Calculated properties

(100)-oriented IrTe2 surface (C2/m), thickness t = 10.1 Å by optB88-vdW -> theoretical band gap 0.00 eV; vs experimental value: bulk IrTe2 (C2/m): band gap = 0 eV (a metal, no gap)
(110)-oriented Hf2Ni3Si4 surface (Cmce), thickness t = 4.8 Å by DFT-PBEsol -> γ_surf 2.19 J m⁻²